Simulation summary

crystal; symmetry; case; measured; functional; remark; result
C6 Si5 Sn1; Cm; -; -; GFN1-xTB (tight binding); -; "direction-averaged hole mass mh (harmonic mean) 0.774 mₑ; Voigt–Reuss–Hill shear modulus 123.3 GPa; Hill-averaged Young's modulus 305.5 GPa; ν (Hill average) 0.239; Vickers hardness (empirical model) 18.62 GPa"
ZrSe2; P-3m1; -4.5% uniaxial strain along [11-20]; -; LDA; -; "E(ε) − E(0) 17.33 meV/atom; σ_uniaxial (tensile > 0) -5.224 GPa"
orthorhombic distrontium silicide; Pnma; (010)-plane biaxial strain: -1.5%; Sr2Si (Pnma): a = 8.13, b = 5.16, c = 9.54 Å (diffraction, on the paper's own axes); PBE; -; "cell parameter a 8.008 angstrom; unit-cell parameter b 5.208 angstrom; c-axis lattice parameter 9.466 angstrom; density ρ 3.421 g/cc; ⟨dNN⟩ 3.172 angstrom; min. Si–1NN distance 3.149 angstrom"
Rh2 Ti1 W1; P4/mmm; -; -; PET-OMat-S (machine-learned potential); -; E_form -0.41 eV/atom
Al2 I2 P2 Zn1; C2; biaxially strained by +2% in the (001) plane, cell otherwise fixed; -; PBE; -; "⟨dNN⟩ 2.449 angstrom; min. P–1NN distance 2.317 angstrom; maximum first-shell P–neighbour separation r_max 2.339 angstrom"
As2 Ga3 P1; P3m1; -; -; PET-MAD-S 1.6 (machine-learned potential); -; volume per atom 21.9 Å3/atom
copper(II) oxide; P42/mmc; -; -; HSE06; -; calculated energy band gap 0.00 eV
L10 NiCu; P4/mmm; -; -; rSCAN; doubtful; density of states N(E) averaged over approximately EF ± 0.2 eV 1.001 states/eV per atom